DFT results

Crystal & Space group & Case & Functional & Remark & Theoretical E_g [eV] & observed \\
\hline
Pb2GeO4 & I4/mmm, tetragonal & at 16 GPa & mTASK & - & 2.76 & - \\
C7H8N4S & P21 & at 1 GPa & DD-RSH-CAM & - & 4.90 & - \\
Zn2MgO3 & P3m1, trigonal & - & evGW0@r2SCAN & - & 3.47 & Zn2MgO3 (alloy, P63mc): band gap 3.99 eV (film, optical transmission) \\
AlFe4 & I4/m, tetragonal & - & PBEsol+DMFT & - & 0.00 & - \\
PbSi3 & Pmmn, orthorhombic & cell parameters taken from SnSi3 & HSE06 & doubtful & 0.31 & - \\
C10H6Al2F4N4 & C2/m, monoclinic & - & HISS & - & 5.30 & - \\
LaMn2Sn2N & Cmmm & - & HSE06 & - & 0.00 & - \\
ordered W0.25Mo0.75 & P2/m, monoclinic & +1.5% strain along the [001] axis, no transverse cell relaxation & WC & - & 0.00 & - \\